PbF$_{4}$ (lead tetrafluoride) (space group I4/mmm, No. 139), isolated sheet, N = 3 layers by PBE+D3(BJ) → ionization potential 10.58 eV
wurtzite InN (space group P63mc), (11-20) surface, 3.6 Å film by DFT (PBE) → ionization potential 5.45 eV
SnSiO4 (space group Cmmm), (010) surface, 6.4 Å film by HSE06@PBE → ionization potential 8.85 eV
wurtzite zinc selenide (space group P6$_{3}$mc, No. 186), (10$\bar{1}$0) surface plane, 10.3 Å thick layer by PBE+D3(BJ) → ionization potential 5.71 eV; vs experimental value: ZnSe (phase not stated): ionisation energy = 6.82 eV (photothreshold)
scheelite thorium germanate, (001) surface plane, 8.6 Å thick layer by DFT (r2SCAN) → ionization potential 7.03 eV
GeSi$_{3}$ (space group R3m, No. 160), (11$\bar{2}$0) surface plane, 15.5-Å-thick slab passivated with hydrogen by HSE06@PBE → ionization potential 4.86 eV
CdSe (cadmium selenide) (space group P6$_{3}$/mmc, No. 194), (11$\bar{2}$0) surface plane, 10.2 Å thick layer by DFT (PBE) → ionization potential 5.57 eV; vs experimental value: CdSe (phase not stated): ionisation energy = 6.62 eV (photothreshold)
alpha-cristobalite SiO2 (space group P41212), (001) surface, 10.3 Å film by DFT (PBE) → ionization potential 7.89 eV; vs experimental value: SiO2 (amorphous): ionisation energy = 9.4 eV
2H-SiC (space group P63mc), (10-10) surface, 8.0 Å film, hydrogen-capped by HSE06@PBE → ionization potential 5.57 eV
HgSiN2 (space group P3m1), (11-20) surface, 7.8 Å film by DFT (PBE) (remark: doubtful: the cells may differ in a second way, such as a distortion that only some of them made, so their differences needn't come from the stated change) → ionization potential 5.77 eV
AlBAsSb (space group R3m, No. 160), (11$\bar{2}$0) surface plane, 7.8 Å thick layer by DFT (LDA) → ionization potential 4.82 eV
InGa2P3 (space group Cmc21), (110) surface, 11.6 Å film by DFT (PBEsol) → ionization potential 5.36 eV
orthorhombic germanium selenide, isolated sheet, 1 layer thick by HSE06@PBE → ionization potential 4.66 eV; vs experimental value: GeSe (orthorhombic (GeS-type, Pnma)): ionisation energy = 5.47 eV (photoemission)
Al$_{2}$NP (space group P3m1, No. 156), (11$\bar{2}$0) surface plane, 6.9 Å thick layer by DFT (PBE) → ionization potential 5.46 eV
BN (boron nitride) (space group P$\bar{6}$m2, No. 187), isolated sheet, N = 4 layers by AM05 (remark: doubtful) → ionization potential 5.95 eV
GaAlS3 (space group C2/m), (001) surface, 13.8 Å film by DFT (PBE) → ionization potential 6.49 eV